First-principles data

DFT-PBEsol run on CrV₂MoN₄ (P3̄m1, No. 164), ε_biax = +2% in the (0001) plane, all other strains zero finished: density of states within about 0.2 eV of the Fermi level = 0.401 states/eV per atom, energy relative to the unstrained cell = 16.97 meV/atom, mean in-plane stress, positive in tension = 15.39 GPa
r2SCAN+rVV10 run on Nb₂MoRu (P4/mmm, No. 123) finished: volume = 16.2 Å³/atom
r2SCAN+rVV10 run on N-Nb₂O₅, +1.5% isotropic strain within the (100) plane finished: volume = 14.3 Å³/atom [measured: unstrained Nb2O5 (C2/c): volume = 11.91 Å³/atom (diffraction)]
SCAN run on Ti₂Mo₂CN (Imm2, No. 44), -1.5% isotropic strain within the (100) plane finished: density of states within about 0.2 eV of the Fermi level = 0.867 states/eV per atom
r2SCAN+rVV10 run on ordered MoS₀.₅Se₁.₅ (Pmn2₁, No. 31) (remark: doubtful: it includes the strain energy of another functional's geometry) finished: energy relative to the P21/m order = 0.249 meV/atom
evGW0@r2SCAN run on Ga2PAs (Cm) finished: calculated smallest direct gap = 2.203 eV [measured: GaP0.5As0.5 (alloy, F-43m): smallest direct gap = 2.04 eV (polycrystal, 1e+17 carriers per cm³, 300 K, electroreflectance)]
GFN1-xTB (tight binding) run on ordered AlP₀.₅As₀.₅ (Pmn2₁, No. 31), -2.4% strain applied along the [010] axis finished: energy relative to the unstrained cell = 3.542 meV/atom, uniaxial stress, positive in tension = -2.173 GPa
DFT-r2SCAN run on NaAg₂TlSe₂ (P3̄m1, No. 164) finished: volume = 24.3 Å³/atom